InP (P42/mnm), (100) surface, 10.8 Å film by HSE12s → calculated smallest direct gap 1.866 eV; vs experiment: bulk InP (zincblende, F-43m): band gap = 1.41 eV (0 K)
PbCdBr2I2 (C2/m) by rVV10 → calculated smallest direct gap 2.374 eV
AsBaBiCaCd (Cmc21) by GLLB-SC → calculated smallest direct gap 0.747 eV
Cl2IRbSn (P-1), (110) surface, 13.8 Å thick film by DFT-HSE06 → calculated smallest direct gap 3.707 eV
Al3As2GaP2 (P3m1), (11-20) surface, 5.9 Å thick film by DFT-HSE06 → calculated smallest direct gap 1.784 eV
3R-indium monoselenide, two-dimensional (2D) nanosheet, 2 monolayers by HSE06@PBE → calculated smallest direct gap 1.738 eV; vs experiment: bulk InSe (rhombohedral, R3m): smallest direct gap = 1.35 eV
AuBa2P (R-3m) by DFT-HSE06 → calculated smallest direct gap 1.300 eV
BiGaSe3 (P21/m), (110) surface, 13.9 Å thick film by DFT-HSE06 → calculated smallest direct gap 1.822 eV
Cd2Se2Te3Zn3 (Cm), (010) surface, 6.4 Å thick film by N12-SX → calculated smallest direct gap 2.496 eV
CdS2Se3Zn4 (R3m), (11-20) surface, 6.0 Å thick film by DFT-HSE06 → calculated smallest direct gap 2.939 eV
MgCd3Se3Te (P3m1), (11-20) surface, 4.4 Å film by DFT-HSE06 → calculated smallest direct gap 3.182 eV
tantalum dioxide (P21/c), (010) surface, 7.2 Å thick film by DFT-HSE06 → calculated smallest direct gap 1.306 eV; vs experiment: TaO2 (P42/mnm): band gap = 0.3 eV (film, spectroscopic ellipsometry)
Al3As3InP (P3m1), (11-20) surface, 10.1 Å thick film by HISS → calculated smallest direct gap 2.415 eV
dicopper tin trisulfide (Fdd2), (010) surface, 17.1 Å thick film by DFT-PBEsol (remark: doubtful: the gap is so narrow that the bands may be crossed or inverted) → calculated smallest direct gap 0.039 eV
lead hafnate (C2/m), (110) surface, 11.2 Å thick film by DFT-r2SCAN → calculated smallest direct gap 3.167 eV; vs experiment: bulk PbHfO3 (perovskite, Pbam): band gap = 3.4 eV (optical measurement)
AlAsInSb (Pmn21), (100) surface, 15.1 Å thick film by HSE12 → calculated smallest direct gap 1.857 eV
AlGa3N2P2 (R3m), (11-20) surface, 3.5 Å thick film by DFT-HSE06 → calculated smallest direct gap 3.420 eV
CdClO2Sb (P21/m), (010) surface, 12.0 Å thick film by DFT-r2SCAN → calculated smallest direct gap 2.867 eV
AgBiSr (F-43m), (110) surface, 12.5 Å thick film by DFT-PBEsol (remark: doubtful: the gap is so narrow that the bands may be crossed or inverted) → calculated smallest direct gap 0.136 eV
CdCs2K2P2 (R-3m), (11-20) surface, 5.8 Å thick film by DFT-PBEsol → calculated smallest direct gap 0.634 eV
Mg3H4Si2O9 (P31m), sheet, 1 layer by HSE12 → calculated smallest direct gap 5.241 eV
Br3CsIn (P-1), (010) surface, 15.0 Å thick film by DFT-r2SCAN → calculated smallest direct gap 3.229 eV
Pt2SSe2Te (P21), two-dimensional (2D) nanosheet, 2 monolayers by HSE12+SOC → calculated smallest direct gap 2.213 eV
copper indium telluride (Pmn21), (100) surface, 8.8 Å thick film by DFT-HSE06 → calculated smallest direct gap 1.318 eV; vs experiment: bulk CuInTe2 (I-42d): band gap = 0.95 eV
NaH3ZnO3 (P42bc), (100) surface, 10.7 Å film by DFT-HSE06 → calculated smallest direct gap 4.396 eV
Ca4PbTe5 (I4/mmm) by HISS → calculated smallest direct gap 1.869 eV
AlAs2In3Sb2 (P3m1) by DFT-HSE06 → calculated smallest direct gap 0.153 eV
F2KNO (Pnma), (100) surface, 3.4 Å thick film by DFT-r2SCAN → calculated smallest direct gap 4.199 eV
In3Al2N3P2 (Cm), (010) surface, 5.4 Å film by HSEsol → calculated smallest direct gap 1.694 eV
Ag2HgS3SnTe (Cm), (010) surface, 12.3 Å thick film by HISS → calculated smallest direct gap 2.071 eV
Br4Cs2I2Sn (I4/mmm), (100) surface, 7.9 Å thick film by HISS → calculated smallest direct gap 2.750 eV; vs experiment: Br4Cs2I2Sn (alloy, Fm-3m): optical gap = 1.63 eV (film, UV-vis-NIR absorption edge)
MgSe3Zn2 (I-4m2) by DFT-PBEsol → calculated smallest direct gap 1.577 eV